r2SCAN run on Mg2Ir5AlB2 (P4/mbm) finished: bulk modulus B = 235 GPa
r2SCAN run on trigonal SnGeTe3 (P-31m, trigonal) finished: bulk modulus B = 19 GPa
LDA run on C14 TaCr2 finished: bulk modulus B = 275 GPa
r2SCAN+U run on rhombohedral V3MoO6 (R3, rhombohedral) finished: bulk modulus B = 216 GPa
r2SCAN run on hexagonal Re2C (P6_3/mmc, hexagonal) finished: bulk modulus B = 426 GPa [experimental value: bulk modulus = 375 GPa (single crystal, single-crystal XRD under compression)]
r2SCAN run on V6PdGa (Pm-3) finished: bulk modulus B = 157 GPa
r2SCAN run on tetragonal Li4CoH5 (I4/m, tetragonal) finished: bulk modulus B = 50 GPa
r2SCAN run on Cu2Au3 (I4/mmm) finished: bulk modulus B = 155 GPa
r2SCAN+rVV10 run on Hf3Ti7Ga3Sb3 (P-62m) finished: bulk modulus B = 129 GPa
r2SCAN run on tetragonal UOs2Si2 (I4/mmm, tetragonal) finished: bulk modulus B = 189 GPa
r2SCAN run on Ba4Cu2Sc2O9 (Pmmm) finished: bulk modulus B = 105 GPa
r2SCAN run on hexagonal Th7Co3 (P6_3mc, hexagonal) finished: bulk modulus B = 74 GPa
r2SCAN run on trigonal ZrTa2C3 (P-3m1, trigonal) finished: bulk modulus B = 301 GPa
r2SCAN run on orthorhombic PdPt31S32 (Immm, orthorhombic) finished: bulk modulus B = 143 GPa
r2SCAN+rVV10 run on cubic Rb2ZrBr6 (Fm-3m, cubic) finished: bulk modulus B = 17 GPa
r2SCAN run on Ba2IrO6 (Fm-3m) finished: bulk modulus B = 64 GPa
r2SCAN run on hexagonal Sc2BiSe (P6_3/mmc, hexagonal) finished: bulk modulus B = 73 GPa
PBEsol run on TaSe4 (P4/mcc) finished: bulk modulus B = 55 GPa
r2SCAN run on monoclinic MoAg8Ge7Si8P24 (Cm, monoclinic) finished: bulk modulus B = 87 GPa
r2SCAN run on Am2CoAl4Ge2 (I4/mmm) finished: bulk modulus B = 83 GPa
r2SCAN+U run on trigonal YCrTeO6 (P-31c, trigonal) finished: bulk modulus B = 162 GPa
PBEsol run on tetragonal Zr8N5 (P-4m2, tetragonal) finished: bulk modulus B = 196 GPa
r2SCAN+U run on tetragonal CsBa2Cr2F11 (I4/mmm, tetragonal) finished: bulk modulus B = 43 GPa
r2SCAN run on Ti8O13 (P-1) finished: bulk modulus B = 198 GPa
r2SCAN run on monoclinic La4Sn5Si2 (P2/m, monoclinic) finished: bulk modulus B = 62 GPa
r2SCAN+rVV10 run on Ac5GeTe4 (I4/m) finished: bulk modulus B = 56 GPa
r2SCAN run on Nowotny–Juza LiCdP finished: bulk modulus B = 59 GPa
r2SCAN+rVV10 run on BeAl2SiN4 (I-42m) finished: bulk modulus B = 221 GPa
r2SCAN run on orthorhombic HfTi2O (Cmmm, orthorhombic) finished: bulk modulus B = 161 GPa
r2SCAN run on orthorhombic DyMn2SiC (Cmcm, orthorhombic) finished: bulk modulus B = 122 GPa
r2SCAN run on hexagonal LaPt2Al3 (P6/mmm, hexagonal) finished: bulk modulus B = 130 GPa
r2SCAN run on orthorhombic RuNb15N16 (Fmm2, orthorhombic) finished: bulk modulus B = 326 GPa